First-principles data

At the PET-OMat-S (machine-learned potential) level, WSi2 [Cmcm] shows an atomic volume of 13.9 Å³ per atom. In experiments on WSi2 (I4/mmm), the volume is 13.48 Å³/atom (diffraction).

At the DD-PBE0 level, PbZrO3 [Pbam] (+1% biaxial strain parallel to (001)) shows a calculated E_g (direct) of 4.083 eV.

At the DFT (PBEsol) level, Sr2Si3O8 [C2/m] shows a ΔH_f of -2.90 eV/atom.

At the MACE-MPA-0+D3(BJ) (machine-learned potential) level, C3H3BrN2O3 [P2_1/m] shows an atomic volume of 13.2 Å³ per atom.

At the SevenNet-l3i5 (machine-learned potential) level, CaBi2Ta2O9 [I4/mmm] shows an atomic volume of 13.7 Å³ per atom. In experiments on CaBi2Ta2O9 (Cmc21), the volume is 13.21 Å³/atom (diffraction).

At the r2SCAN+D3(BJ) level, C24H14N2O2Te2 [P21/c] (remark: doubtful: two programs disagree under rVV10) shows an effective mass of electrons of 4.74 m₀.

At the r2SCAN+SOC level, YFeB [P4/nmm] (at 16 GPa) shows a magnetization M of 0.20 μ_B/atom.

At the SevenNet-l3i5 (machine-learned potential) level, Ti2NbMoCo4Al4 [Cm] (remark: without LO-TO splitting) shows a highest phonon wavenumber at q = 0 (without LO–TO splitting) of 379 cm^-1.

According to DFT (PBEsol), ScZr5 [Cm] (at 0.5 gigapascals) has a calculated electronic band gap of 0.00 eV.

At the DFT-LDA level, NaHgF3 [R3c] (remark: doubtful: it relaxed to a cell whose proportions differ from the given one's by over 8%) shows an effective mass of electrons of 0.44 m₀.

At the DFT (PBEsol) level, Ti4InSnC2 [P-6m2] shows a calculated electronic band gap of 0.00 eV.

At the HSE06 hybrid DFT level, stannite-type CuMn2InSe4 (+1% [110] uniaxial strain) shows an atomic volume of 25.4 Å³ per atom.

At the DFT-LDA level, HfZr2S3Te3 [Cm] (at 6 gigapascals) shows a N(E) within ~0.2 eV of E_F of 0.222 states/eV per atom.

At the HSE06 hybrid DFT level, SrLiSeF [P4/nmm] shows an effective mass of electrons of 0.46 m₀.

At the PET-OMAD-S (machine-learned potential) level, LiVNO [Pmmn] shows a lowest optical-branch frequency at the BZ center (negative for an imaginary mode) of 188.0 cm^-1.

According to WC, PdTa2O6 [P4_2/mnm] has a N(E) within ~0.4 eV of E_F of 0.475 states/eV per atom.

According to PET-OMAD-S (machine-learned potential), PtTi [C2/m] has a total-energy difference E − E_P213 of -6.09 meV per atom.

According to HSE06 hybrid DFT, Rb3NbSeTe3 [R3m] has an effective mass of electrons of 0.98 m₀.

At the AM05 level, AgW3 [Fm-3m] (remark: doubtful) shows a ⟨v_F⟩ of 2.415 10⁵ m/s.

At the DFT (PBEsol) level, antiferroelectric KCN shows a ΔH_f of -0.23 eV/atom. In the lab, KCN (Fm-3m) shows a formation enthalpy of -113 kJ/mol (298 K).

According to PET-OMAD-S (machine-learned potential), Ge4SnSe2Te3 [R3m] has an atomic volume of 25.1 Å³ per atom.

According to WC, Pb8S3O2SeTe2 [Pmm2] (remark: doubtful: it includes the strain energy of another functional's geometry) has a ΔH_f of -0.50 eV/atom.

At the HSE06 hybrid DFT level, CrFCl2 [Immm] (+1% biaxial strain parallel to (001)) (remark: doubtful: the k-points may have missed a band edge, or a crossing of bands) shows an effective mass of electrons of 1.13 m₀.

At the DFT (PBEsol) level, Ni2SiSe4 [Fd-3m] shows a B_0 of 92 GPa.